rocksalt magnesium telluride; MACE-MPA-0 (machine-learned potential); V/N: 26.8 Å³ per atom; vs observed: MgTe (P63mc): volume 32.42 Å³/atom (diffraction)